Lattice constant a: calculated and measured

### L12 TiPd3
| source | value | notes |
|---|---|---|
| PBE | 3.923 Å | calculated |
| PBEsol | 3.866 Å | calculated |
| r²SCAN | 3.893 Å | calculated |
| lab | 3.82 Å | diffraction |

### KCr4O8 (I4/m)
| source | value | notes |
|---|---|---|
| r²SCAN | 9.745 Å | calculated |
| PBE+U | 9.941 Å | calculated |
| lab | 9.76 Å | - |

### LiBaB9O15 (R-3c)
| source | value | notes |
|---|---|---|
| LDA | 10.81 Å | calculated |
| PBEsol | 10.99 Å | calculated |
| r²SCAN+D3 | 10.97 Å | calculated |
| PBE0 | 11.04 Å | calculated |
| PBE | 11.15 Å | calculated |
| lab | 10.982 Å | diffraction |
| lab | 10.964 Å | 293 K, diffraction |

### Ti4C3Ge MAX phase
| source | value | notes |
|---|---|---|
| r²SCAN | 3.088 Å | calculated |
| lab | 3.1 Å | - |